formula & symmetry & system & theory & remark & result & measured \\
\hline
orthorhombic tungsten carbide & Cmcm, no. 63 & -3.6% uniaxial strain along [100] & DFT-PBEsol & - & longest C bond length in the first coordination shell 2.198 Å; average lateral strain 1.430 % & - \\
PbGeO3 & Cmcm & - & PBE+D3 & - & conduction-band effective mass 0.61 m₀ & - \\
tetragonal Ga$_{5}$PAs$_{4}$ & I-4m2, no. 119 & - & AM05 & - & conduction-band effective mass 0.05 m₀ & - \\
molybdenum ditelluride & - & two-dimensional crystal & PET-OMAD-S (machine-learned potential) & - & average in-plane Young's modulus Y$_{2D}$ 88.80 N/m & - \\
Ge2As2STe4 & Cm & - & DFT (r2SCAN) & doubtful: the gap is so narrow that the bands may be inverted & conduction-band effective mass 0.07 m₀ & - \\
rhombohedral Sc$_{2}$H$_{3}$Br$_{3}$ & R32, no. 155 & - & PBE+D3(BJ) & - & orientationally averaged effective hole mass (harmonic average) 0.516 m₀; Hill shear modulus 37.45 GPa; Young's modulus (Voigt–Reuss–Hill average) 90.60 GPa; Poisson's ratio (Voigt–Reuss–Hill average) 0.210 & - \\
tetragonal SnSi$_{3}$ & P-4m2, no. 115 & - & vdW-DF2 & without LO-TO splitting & highest-frequency Γ mode without LO–TO splitting 423 cm-1 & - \\
CuAl & P-6m2 & - & DFT (r2SCAN) & - & V/N 13 Å³/atom & CuAl (C2/m): volume = 14.03 Å³/atom (diffraction) \\